DFT results

1. Sc4SnGeN (Cmcm): hybrid DFT (HSE06) average DOS within approximately ±0.4 eV of the Fermi level 0.579 states/eV per atom
2. SrCu2SiS4 (No. 121): PET-OMat-S (machine-learned potential) formation enthalpy -0.89 eV atom⁻¹
3. ScRhCu4 (No. 216), neutral Sc-on-Cu antisite defect, 24 atoms/cell: MS-B86bl average DOS within approximately ±0.4 eV of the Fermi level 0.561 states/eV per atom
4. CaRhN (No. 123): PET-MAD-S 1.6 (machine-learned potential) modulus of rigidity (Hill average) 40.98 GPa, VRH Young's modulus 108.9 GPa, second-order elastic constant C11 84.25 GPa, second-order elastic constant C12 73.43 GPa, second-order elastic constant C13 68.40 GPa, second-order elastic constant C33 617.7 GPa
5. MgBrAt (No. 12), two-dimensional structure, 2-layer stack: r2SCAN+D4+SOC reciprocal of the direction-averaged inverse hole effective mass 0.479 m₀
6. TeAsCl, neutral Cl vacancy in a sheet, 36 atoms/cell: DFT (PBEsol) M_tot per cell 1 μB, largest atomic spin magnetic moment 0.077 μB
7. CdZn5O6 (No. 6), Al substituting for Zn (site 4 of 5), site fraction 1/10: hybrid DFT (HSE06) calculated largest energy gap near the Fermi level 1.790 eV, calculated E_gap (HOMO-LUMO) 0.000 eV
8. YScIn2N4 (No. 12), Hf substituting for Sc, site fraction 1/4: hybrid DFT (HSE06) calculated largest energy gap near the Fermi level 1.913 eV, calculated E_gap (HOMO-LUMO) 0.000 eV
9. Au4In3Sb (No. 25): DFT (PBEsol) average DOS within approximately ±0.4 eV of the Fermi level 0.336 states/eV per atom
10. Y2C3N6 (No. 12): DFT (PBEsol) static dielectric constant 11.1
11. Sc5GeS5, (100)-oriented film, ca. 11 Å thick, in the ordered crystal's own setting, outermost Sc sites occupied by Y: DFT (r2SCAN) average DOS within approximately ±0.2 eV of the Fermi level 0.286 states/eV per atom
12. Hf3PtCu2Zn3 (No. 189): PET-MAD-S 1.6 (machine-learned potential) (remark: doubtful: it relaxed to a cell whose proportions differ from the given one's by over 8%) modulus of rigidity (Hill average) 44.89 GPa, VRH Young's modulus 121.3 GPa, second-order elastic constant C11 195.1 GPa, second-order elastic constant C12 85.23 GPa, second-order elastic constant C13 127.3 GPa, second-order elastic constant C33 149.6 GPa
13. ZnMoN2 (No. 186), (11-20) facet, slab thickness = 7.2 Å: r2SCAN+SOC (remark: doubtful: the gap is so narrow that the bands may be crossed or inverted) calculated smallest valence-to-conduction band gap at the same k-point 0.262 eV
14. Co2AgCu3 (No. 156): hybrid DFT (HSE06) (remark: doubtful: the cells may be in different spin or electronic states, so their differences needn't come from the stated change) average DOS within approximately ±0.4 eV of the Fermi level 0.357 states/eV per atom, spin polarization near the Fermi level -35.61 %, largest atomic spin magnetic moment 2.155 μB
15. Ti4IrAu (P4/mmm), (110) surface, 8.6 Å film: GAM average DOS within approximately ±0.2 eV of the Fermi level 1.262 states/eV per atom
16. InGa5N5Sb (No. 156), C substituting for N (site 3 of 5), site fraction 1/15: hybrid DFT (HSE06) average DOS within approximately ±0.4 eV of the Fermi level 0.102 states/eV per atom
17. La6CuSe5 (No. 12): DFT (r2SCAN) average DOS within approximately ±0.4 eV of the Fermi level 0.617 states/eV per atom
18. Zr5Al4 (P63/mcm), Sn substituting for Al (13-fold site), 1 in 16: MS-B86bl average DOS within approximately ±0.4 eV of the Fermi level 0.849 states/eV per atom
19. MgAg2SiS4 (No. 121), neutral Mg vacancy, 32 atoms/cell: TASK (remark: doubtful: the moment doesn't fit the electron count, so bands are partly filled on this k-mesh) M_tot per cell 1.78 μB, largest atomic spin magnetic moment 0.127 μB
20. Pd2Ni (No. 71), (001) facet, slab thickness = 12.2 Å: MEAM (force field) surface energy γ 1.79 J m-2
21. Sn2TiO4 (P42/mbc), Si substituting for Ti, 1 in 4: hybrid DFT (HSE06) calculated largest energy gap near the Fermi level 1.921 eV, calculated E_gap (HOMO-LUMO) 1.921 eV; vs expt.: undoped Sn2TiO4 (P42/mbc): band gap 1.5 eV (powder, surface photovoltage spectroscopy)
22. ZrSn3S6Te2 (Cm), Br substituting for S (site 2 of 4), 1 in 12: DFT (PBEsol) ΔE_sub -0.52 eV
23. Sr2Zn3Ga5 (P-4m2): DFT (PBEsol) (remark: doubtful) average DOS within approximately ±0.4 eV of the Fermi level 0.317 states/eV per atom
24. FeCoPd2Mn2Ni2 (No. 10): PET-OMat-S (machine-learned potential) formation enthalpy 0.06 eV atom⁻¹